DFT results

chromous fluoride (P2₁/c, no. 14) by r2SCAN+U -> formation energy -2.7 eV per atom; vs observed: formation enthalpy -775.3 kJ/mol (monoclinic, 298 K)
SrGa2O4 (P21/c) by r2SCAN+rVV10 -> formation energy -2.5 eV per atom
SnP₂S₆ (R3, no. 146) by LDA -> formation energy -0.3 eV per atom
bismuth iron molybdate (C2/c, no. 15) by r2SCAN+rVV10 -> formation energy -1.8 eV per atom
BaV2O6·H2O (P212121) by PBE0 -> formation energy -2.3 eV per atom
WB4 (P63/mmc) by HSE06, corrected for spin-orbit coupling -> formation energy -0.2 eV per atom
wolframite indium orthoniobate by LDA -> formation energy -2.6 eV per atom
Cs₂ZnSn₃Se₈ (P2₁2₁2₁, no. 19) by GGA-PBEsol -> formation energy -0.6 eV per atom
dipotassium chromate (Pnma, no. 62) by vdW-DF-cx -> formation energy -2.1 eV per atom; vs observed: formation enthalpy -1403.7 kJ/mol (298 K)
baryte (barium sulphate) by r2SCANh -> formation energy -2.5 eV per atom; vs observed: formation enthalpy -1465 kJ/mol (barite, 298 K)
rhombohedral neodymium aluminum oxide by revPBE+D3 -> formation energy -3.3 eV per atom; vs observed: formation enthalpy -1794.1 kJ/mol, or -3.7189 eV/atom (perovskite, 298 K)
rocksalt potassium hydride by HSEsol -> formation energy -0.2 eV per atom; vs observed: formation enthalpy -57.7 kJ/mol (powder, tabulated standard enthalpy of formation)